| compound | symmetry | case | functional | remark | result | measured |
|---|---|---|---|---|---|---|
| AuPS2 | Cm, no. 8 | uniaxial strain ∥ [001]: +0.8% | r2SCAN+D4 | - | strain energy E_s 0.192 meV/atom; uniaxial normal stress (compression negative) 0.416 GPa | - |
| β-ZrSi | Cmcm, no. 63 | +3% (010) biaxial strain, out-of-plane dimension fixed | HSE06 | doubtful | mean Fermi speed 4.773 10⁵ m/s | - |
| beta-MoNi4 | - | - | r²SCAN | - | volume per atom 11.3 Å3/atom | volume 11.66 Å³/atom (diffraction) |
| Ti2ZnSn | I4/mmm | - | HSE12 | - | DOS near E_F (about ±0.2 eV) 0.438 states/eV per atom; mean Fermi speed 5.744 10⁵ m/s | - |
| ordered Hg0.8Zn0.2S0.8Se0.2 | R3m, no. 160 | - | r²SCAN | - | formation energy per atom -0.36 eV per atom | - |
| ordered In0.25Ga0.75P0.75Sb0.25 | R3m, no. 160 | +1% (0001) biaxial strain, out-of-plane dimension fixed | SevenNet-0 (machine-learned potential) | without LO-TO splitting | highest phonon wavenumber at q = 0 (without LO–TO splitting) 338 cm⁻¹ | - |
| Cs4AgI3 | Cmmm, no. 65 | - | AM05 | - | volume per atom 59.1 Å3/atom | - |
| ordered Ti0.5Hf0.5Zn2 | F-43m, no. 216 | - | PBEsol | - | total magnetic moment per atom 0.32 μB/atom | - |